Compound	Symmetry	Case	Functional	Volume [Å³ per atom]	experimental value
trigonal Hf5MoC4	P-3m1	-	PET-OMat-S (machine-learned potential)	14.8	-
RuO2	Fm-3m	at 3 GPa	PET-OMAD-S (machine-learned potential)	9.0	RuO2 (P42/mnm) at ambient pressure: volume 10.46 Å³/atom (diffraction)
orthorhombic YCoGa4	Cmcm	-	DFT-PBE	17.2	-
Cu3Au-type Pt3In	-	-	SevenNet-0 (machine-learned potential)	16.6	volume 15.86 Å³/atom (diffraction)